Simulation summary

DFT (r2SCAN) run on Lu4Co4Al3 (Pm) finished: volume = 17.9 Å³ per atom
hybrid DFT (HSE06) run on Sr2ThHfO6 (P21/c) finished: computed least direct gap = 6.14 eV
DFT (r2SCAN) run on NiMnTe (P4/nmm) finished: density = 7.56 g/cm³, energy above competing phases = 181 meV/atom, cohesive energy = 3.60 eV/atom
hybrid DFT (HSE06) run on Na3LaI6 (C2) finished: computed least direct gap = 4.34 eV
r2SCAN+rVV10 run on Mg6Zr4As3Se7 (P-3m1) finished: energy of formation = -1.40 eV per atom
r2SCAN, from the Fermi surface run on MnRuAl (Cmmm) finished: mean plasma frequency = 3.18 eV
r2SCAN+D4 run on (S4)(PF6)2 (P-1) finished: volume = 14.0 Å³ per atom
r2SCAN+rVV10 run on CsEuF3 (Pm-3m) finished: energy of formation = -3.62 eV per atom
PBE0 run on BaSr2F6 (Immm) finished: volume = 17.5 Å³ per atom
DFT-PBE run on Ni5CuTe2 (I4/mmm) finished: energy of formation = -0.06 eV per atom
hybrid DFT (HSE06) run on Rb2Au2P2Se6 (C2/m) finished: computed least direct gap = 1.92 eV [observed: band gap = 1.95 eV (powder, 295 K, diffuse reflectance absorption edge)]
DFT (r2SCAN) run on FeTcF6 (R-3) finished: energy of formation = -2.45 eV per atom